formula, space group, method, V/N [Å^3/atom], observed
TaWSe4, P-6m2, r2SCAN+rVV10, 21.5, -
ScMgAu, Pnma, r²SCAN, 19.7, -
MoCoIr2, Cmcm, r²SCAN, 13.6, -
LaBiSe, P4/nmm, r2SCAN+rVV10, 29.3, -
Fr2CoO3, Cmcm, r2SCAN+U, 23.6, -
YRh3Ge2, P63/mmc, r²SCAN, 16.3, -
Ba2Ag6ZnGa, R-3m, r²SCAN, 24.9, -
Rh2MnIn, Fm-3m, r²SCAN, 15.3, -
Cs2PdWSe4, Fddd, r2SCAN+rVV10, 32.2, -
La8Co2Rh3, C2/m, r²SCAN, 29.2, -
TaNb3Mn4, P4/mmm, r²SCAN, 14.2, -
LiTl3Cr2Cl9, P-3m1, r2SCAN+U, 23.9, -
Ra4LaMn3O12, R-3m, r2SCAN+U, 15.1, -
BaIrPdGe2, I-4m2, r²SCAN, 22.1, -
LiBePO4 (lithium beryllium phosphate), R3, r²SCAN, 9.7, -
Y3Ni3Al, Cmcm, r²SCAN, 19.1, -
AmHf(BO3)2, R-3c, r²SCAN, 12.2, -
Mo2NiRu, P4/mmm, r²SCAN, 13.7, -
C3H6N8Na2O4, P-1, r2SCAN+rVV10, 10.3, "volume 10.77 Å³/atom (153 K, diffraction)"
CsSrScBr6, P-31c, r2SCAN+rVV10, 40.5, -
Cs2Sn3Sb2S10, P21/c, r2SCAN+rVV10, 28.9, -
Fe2RhAu, P4/mmm, r²SCAN, 14.0, -
BaPt2Al, R-3m, r²SCAN, 23.5, -
Nb4MnRh5, P4/mmm, r²SCAN, 15.3, -